Compound & Space group & Case & Theory & Result & measured \\
\hline
K3Sn3Sb2As & Cmc21 & - & r2SCAN+rVV10 & net magnetic moment 0.0 μB/atom & - \\
CsCu₂O(OH) & Cm, monoclinic & - & r2SCAN+rVV10 & volume 18 Å³/atom & - \\
SrMg₄Zn & Cmcm, orthorhombic & - & PBEsol & phonon-limited resistivity at 300 K along the best direction 8.21 μΩ cm; ratio of the highest to the lowest resistivity by direction 4.83; phonon-limited resistivity at 77 K by Ziman's formula 1.97 μΩ cm; rise of the phonon-limited resistivity with temperature at 300 K 0.358 % per K; Drude lifetime of the electrons at 300 K 17.7 fs; plasma energy in PBEsol 4.90 eV & - \\
Li₈OF₃ & R3̄m, rhombohedral & - & r2SCAN+rVV10 & net magnetic moment 0.0 μB/atom & - \\
Na₄ZnPCl₃ & P6₃/mmc, hexagonal & - & r²SCAN & volume 21 Å³/atom & - \\
Bi2O2Se & I4/mmm & - & r2SCAN+rVV10 & formation energy -1.1 eV/atom & formation enthalpy = -438 kJ/mol (give or take 0.035, at 298 K, from decomposition pressures) \\
BiI₂Br & C2/m, monoclinic & - & HSE06 & calculated least direct gap 2.51 eV & - \\
Sr6GaGe & P-6 & no spin & r²SCAN & volume 39 Å³/atom & - \\
Ba(BF4)2 & C2/m & - & r²SCAN & net magnetic moment 0.0 μB/atom & - \\
BaAg₂S₂ & P3̄m1, trigonal & - & r2SCAN+rVV10 & Fröhlich coupling α of the electrons 0.82; binding of the electrons' large polaron 23.7 meV; Fröhlich coupling α of the holes 1.48; binding of the holes' large polaron 43.5 meV; mean energy of the longitudinal polar phonons 29 meV; static permittivity behind the polarons 13.8 & - \\
Ba2NiIrBr & P-6m2 & - & r2SCAN+rVV10 & density 7.11 g/cm³; energy above competing phases -38 meV/atom; cohesive energy 4.61 eV/atom; states at Fermi level 0.48 per eV per atom & - \\
Bi₂MgTe₄ & R3̄m, rhombohedral & - & HSE06 & calculated least direct gap 1.02 eV & - \\
ScTiC2 & R-3m & - & PBEsol & density 4.40 g/cm³; states at Fermi level 0.43 per eV per atom & - \\
RbLiPb₂Te₃ & R3m, rhombohedral & - & r²SCAN & calculated least direct gap 1.85 eV & - \\
Na₂BeB₂O₅ & C2, monoclinic & - & r²SCAN & density 2.29 g/cm³; energy above competing phases 57 meV/atom; cohesive energy 5.75 eV/atom & - \\
TiFeGe & F4̄3m, cubic & - & r²SCAN & formation energy -0.2 eV/atom & - \\
MgPt₂Al & P4/mmm, tetragonal & - & r²SCAN & net magnetic moment 0.0 μB/atom & - \\
2H-NbS₂ & - & - & PBEsol & formation energy -1.1 eV/atom & NbS2 (phase not stated): formation enthalpy = -356 kJ/mol, or -1.23 eV/atom (298.15 K) \\
ZrTiTe4 & P2/m & - & r2SCAN+rVV10 & share of sunlight that a flat surface absorbs 57 %; plasmonic quality −ε1/ε2 at 300 nm 0.00; ratio of the second-greatest to the greatest of the three principal plasma energies 0.96 & - \\
Ge2ON2 & Cmc21 & - & HSE06 & calculated least direct gap 4.64 eV & - \\
Sc₂TcAg₂ & P4/mmm, tetragonal & - & r²SCAN & formation energy -0.2 eV/atom & - \\
RbLiO & Pnma, orthorhombic & - & r2SCAN+U & volume 17 Å³/atom & volume = 17.11 Å³/atom (diffraction) \\
CsKP₃ & Fmmm, orthorhombic & - & PBE & formation energy -0.5 eV/atom & - \\
Y₂VO₄(PO₄) & I4̄m2, tetragonal & - & r²SCAN & density 4.23 g/cm³; energy above competing phases 6 meV/atom; cohesive energy 6.54 eV/atom & - \\
CsPt₃Pb₃ & R3̄m, rhombohedral & - & r²SCAN & spin polarisation of the current, negative for the minority spin 0.0 %; lowest plasma frequency of any direction 3.09 eV; highest plasma frequency of any direction 4.70 eV; resistivity times mean free path 17.5 10⁻¹⁶ Ω m²; resistivity times mean free path, along the best axis 11.2 10⁻¹⁶ Ω m²; resistivity times mean free path, along the worst axis 24.4 10⁻¹⁶ Ω m² & - \\
TaO₂(ClO₂) & P2₁, monoclinic & - & r2SCAN+rVV10 & formation energy -1.6 eV/atom & - \\
MoPd₄ & I4/m, tetragonal & - & r²SCAN & formation energy -0.1 eV/atom & - \\
TiAl₄C₄ & R3̄m, rhombohedral & - & r²SCAN & volume 10 Å³/atom & - \\
GaMo3Te3 & P63/m & - & r2SCAN+rVV10 & net magnetic moment 0.0 μB/atom & - \\
Ba2CrSe2Br2 & I4/mmm & - & r2SCAN+rVV10 & formation energy -1.9 eV/atom & - \\
NaAcCu₂Sb₂ & P3̄m1, trigonal & - & r²SCAN & volume 25 Å³/atom & - \\
CaBi & P6₃/mmc, hexagonal & - & r²SCAN & formation energy -0.9 eV/atom & - \\